Q: What does GGA-PBEsol give for orthorhombic ZrBaO$_3$ in Cmcm, #63 (same cell size and shape as SrZrO$_3$)?
A: The ⟨d$_{NN}$⟩ is 2.190 Å and the d$_{avg}$ (Ba site to first-shell neighbours) is 2.818 Å.

Task: estimate the GGA-PBE result for La2LuAl3O9 in P-3m1.
Answer: electron effective mass m* 0.55 m0

Q: What does GGA-PBEsol give for orthorhombic SnTiBa$_2$O$_6$ in Amm2, #38 (uniaxial strain ∥ [001]: +1.6%)?
A: The electron effective mass m* is 0.45 m0.

Task: estimate the PET-MAD-S 1.6 (machine-learned potential) result for trigonal AlGaInP$_3$ in P3m1, #156.
Answer: incompressibility 74 GPa

Q: What does PET-OMAD-S (machine-learned potential) give for monoclinic Al$_2$In$_3$ScN$_6$ in Cm, #8?
A: The Voigt–Reuss–Hill shear modulus is 60.95 GPa and the Young's modulus E in the Hill approximation is 161.1 GPa.

Task: estimate the PET-OMAD-S (machine-learned potential) result for rhombohedral ZnCd$_4$Mg$_2$Se$_7$ in R3m, #160 (uniaxial strain ∥ [0001]: +1%).
Answer: energy relative to the unstrained structure 0.492 meV/atom and uniaxial normal stress (compression negative) 0.600 GPa

Task: estimate the WC result for a freestanding sheet of Pb$_2$SSe (remark: doubtful; without LO-TO splitting).
Answer: maximum zone-center phonon frequency (no LO-TO splitting) 244 cm^-1

Task: estimate the DFT-LDA result for mitrofanovite Pt$_3$Te$_4$ in R$\bar{3}$m, #166 (biaxially strained by +3% in the (0001) plane, cell otherwise fixed).
Answer: calculated bandgap 0.0 eV
Experimentally, unstrained Pt3Te4 (trigonal layered mitrofanovite, R-3m) has a band gap of 0 eV (metallic, no gap).

Task: estimate the GGA-PBEsol result for cubic NiSi$_2$ in Fm$\bar{3}$m, #225.
Answer: atomic volume 13 Å³/atom
Experimentally, it has a volume of 13.17 Å³/atom (diffraction).

Task: estimate the PET-OMat-S (machine-learned potential) result for trigonal V$_2$Nb$_4$C$_3$N$_3$ in P3m1, #156 (under biaxial strain of +3% in the (11$\bar{2}$0) plane).
Answer: energy relative to the unstrained structure 21.21 meV/atom and average in-plane stress (tensile positive) 9.715 GPa

Q: What does PET-OMat-S (machine-learned potential) give for hexagonal AlW$_2$N in P6$_3$/mmc, #194 (same cell size and shape as Ti$_2$AlN)?
A: The C$_{11}$ is 116.7 GPa, the C$_{12}$ is 155.3 GPa, the C$_{13}$ is 258.8 GPa, the C$_{33}$ is 296.5 GPa and the C$_{44}$ is 122.2 GPa.

Task: estimate the GGA-PBEsol result for Ba3ZrSn2O9 in P4/mmm (remark: doubtful).
Answer: hole conductivity effective mass (directional harmonic mean) 1.830 m0

Task: estimate the PET-OMat-S (machine-learned potential) result for LiAgGeS3 in P21 (-1% biaxial strain in the (001) plane).
Answer: atomic volume 22 Å³/atom

Q: What does PET-OMAD-S (machine-learned potential) give for trigonal Pt$_2$SrBaAs$_2$ in P$\bar{3}$m1, #164 (uniaxial strain ∥ [11$\bar{2}$0]: -1%)?
A: The energy relative to the unstrained structure is 0.489 meV/atom and the uniaxial normal stress (compression negative) is -0.609 GPa.

Task: estimate the GGA-PBE result for trigonal Mn$_5$V$_5$Si$_6$ in P31m, #157 (remark: not the ground state).
Answer: density of states within about 0.4 eV of the Fermi energy 0.973 states/eV per atom, spin polarization P close to the Fermi level -0.86 % and highest spin moment of any atom 2.133 μ_B

Q: What does DFT-LDA give for orthorhombic In$_5$P$_2$As$_2$Sb in Imm2, #44 (under biaxial strain of +3% in the (001) plane)?
A: The energy relative to the unstrained structure is 11.57 meV/atom and the average in-plane stress (tensile positive) is 2.156 GPa.

Q: What does rSCAN give for rhombohedral WHfC$_2$ in R$\bar{3}$m, #166 (remark: doubtful: it includes the strain energy of another functional's geometry)?
A: The formation energy from the elements is -0.6 eV/atom.

Task: estimate the r2SCAN+rVV10 result for 1T-HfSe2 in P-3m1.
Answer: atomic volume 25 Å³/atom

Task: estimate the GGA-PBE result for ilmenite-type NaNbO3 in R-3.
Answer: atomic volume 13 Å³/atom
Measurements on it find a volume of 12.83 Å³/atom (diffraction).

Q: What does r2SCAN meta-GGA give for tetragonal Ti$_2$PbSrO$_6$ in P4/mmm, #123 (under biaxial strain of -1.2% in the (001) plane) (remark: doubtful)?
A: The electron effective mass m* is 0.66 m0.

Task: estimate the GGA-PBE result for tetragonal Os$_2$Mn$_2$LaB$_4$ in P4$_2$, #77.
Answer: total magnetic moment per atom 0.3 μB per atom

Task: estimate the r2SCAN meta-GGA result for orthorhombic TaZrYLu in Pmm2, #25.
Answer: calculated bandgap 0.0 eV

Q: What does HSE06@PBE give for a freestanding sheet of CdI$_2$?
A: The calculated bandgap is 3.4 eV.

Q: What does LDA (VWN) give for hexagonal Sc$_5$Si$_3$ in P6$_3$/mcm, #193?
A: The density of states within about 0.4 eV of the Fermi energy is 0.730 states/eV per atom.